Simulation summary

crystal & symmetry & case & functional & remark & result & measured \\
\hline
spinel CdAl2O4 & Fd-3m & - & DFT-r2SCAN & - & magnetic moment 0.0 μ_B/atom & - \\
H-phase Ti2CS & - & - & DFT-r2SCAN & - & bulk modulus 189 GPa & bulk modulus = 191 GPa (powder, synchrotron X-ray diffraction in a diamond anvil cell to 47 GPa) \\
Al17P18H3 & R3m & (01-12) surface & DFT-r2SCAN & may be polar & specific surface energy 1.1 J m-2 & - \\
Mg3Be8Al6Ge2N16 & P-3m1 & - & a search for surface states (r²SCAN) & - & theoretical energy range of the band gap covered by surface states 0.18 eV; theoretical energy by which filled surface states extend into the bandgap 0.00 eV; theoretical energy depth to which empty surface states extend into the bandgap 0.18 eV & - \\
(VO)2(SO4)2·H2O & P-1 & (001) surface & r²SCAN+U+rVV10 & may be polar & specific surface energy 0.7 J m-2 & - \\
Ti2TaC2N & P-3m1 & (01-13) surface & DFT-r2SCAN & - & specific surface energy 2.0 J m-2 & - \\
Sn2W8Ta14Cs3Sb4 & #12 & - & r²SCAN+rVV10 & - & cell volume per atom 23 A^3/atom & - \\
Pd2Y3 & #148 & - & DFT-r2SCAN & - & bulk modulus 71 GPa & - \\
LaB6 & Pm-3m & - & DFT-r2SCAN & - & volumetric mass density 4.72 g/cc; E_compound − E_competing phases -183 meV/atom; cohesive energy per atom 6.50 eV atom⁻¹; N(EF) 0.11 per eV per atom & density = 4.73 g/cm³, cohesive energy = 6.249 eV per atom (atomisation enthalpy at 298 K, laser-induced fluorescence) \\
Pd4SrNaSi4(110) surface & #65 & - & the study of adsorption in the RPA (on RPBE's orbitals and structures) & - & RPA energy of atop CO relative to its most stable non-atop site -0.08 eV & - \\
In2Zr2Na2N & #164 & - & r²SCAN+rVV10 & - & enthalpy of formation -0.7 eV atom⁻¹ & - \\
Ta16CsC8P4Se8(0001) surface & #187 & slab: large & RPBE & - & DFT (RPBE) adsorption energy for O* 2.35 eV & - \\
Hf6Ba2N9(0001) surface & #162 & - & DFT-r2SCAN & - & specific surface energy 0.4 J m-2 & - \\
ordered Hg0.5Cd0.25Zn0.25S & #3 & - & an optimally tuned hybrid with spin-orbit coupling & - & theoretical energy gap 1.5 eV & - \\
PtBa2 & #136 & - & DFT-r2SCAN & - & magnetic moment 0.0 μ_B/atom & - \\
Ni3SbAs & Pnma & - & DFT-r2SCAN & - & enthalpy of formation -0.2 eV atom⁻¹ & - \\
CaO4 & #141 & - & r²SCAN+rVV10 & the magnetic order is undecided & maximum on-site magnetic moment 0.36 μ_B; magnetization 0.37 T; magnitude of the spin polarization at the Fermi level 100 %; energetic preference for ferromagnetism over the lowest-lying alternative ordering 0.0 meV per magnetic atom & - \\
Sn7PdSr16O32 & #2 & - & r²SCANh & - & volumetric mass density 5.79 g/cc & - \\
Au2Zn & P-3m1 & (01-11) surface & DFT-r2SCAN & - & specific surface energy 0.7 J m-2 & - \\
YZnAsS & R3m & - & HSE06+D3 & - & theoretical smallest valence-to-conduction band separation at the same k-point 2.00 eV; theoretical Eg (with SOC) 0.52 eV; volumetric mass density 4.84 g/cc; E_compound − E_competing phases 81 meV/atom & - \\
V2TaCs4PN8 & #122 & - & r²SCAN+rVV10 & - & volumetric mass density 5.65 g/cc; E_compound − E_competing phases -12 meV/atom; cohesive energy per atom 4.94 eV atom⁻¹ & - \\
Sc4TiGe3 & P-31m & (11-22) surface & DFT-r2SCAN & - & E_vac − EF 3.7 eV & - \\
VCu2O4 & #141 & - & r²SCAN+U & - & cell volume per atom 11 A^3/atom & - \\
BaSiH4 & #62 & - & DFT-HSE06 & - & theoretical energy gap 2.4 eV & - \\